InP3 (R-3m): theory against experiment

### Volume
| source | value | notes |
|---|---|---|
| lab | 19.79 Å³/atom | diffraction |
| PET-MAD-S 1.6 (machine-learned potential) | 20.38 Å³/atom | calculated |
| WC | 19.85 Å³/atom | calculated |
| r2SCAN meta-GGA | 20.39 Å³/atom | calculated |
| DFT (PBEsol) | 19.57 Å³/atom | calculated |
| PET-OMat-S (machine-learned potential) | 20.58 Å³/atom | calculated |
| PBE+rVV10L | 20.27 Å³/atom | calculated |
| DFT (PBE) | 20.77 Å³/atom | calculated |
| r2SCAN+rVV10 | 20.04 Å³/atom | calculated |

### Lattice constant a
| source | value | notes |
|---|---|---|
| lab | 7.449 Å | diffraction |
| DFT (PBE) | 7.521 Å | calculated |
| DFT (PBEsol) | 7.432 Å | calculated |
| r2SCAN meta-GGA | 7.478 Å | calculated |

### Lattice constant c
| source | value | notes |
|---|---|---|
| lab | 9.885 Å | diffraction |
| DFT (PBEsol) | 9.818 Å | calculated |
| r2SCAN meta-GGA | 10.11 Å | calculated |
| DFT (PBE) | 10.18 Å | calculated |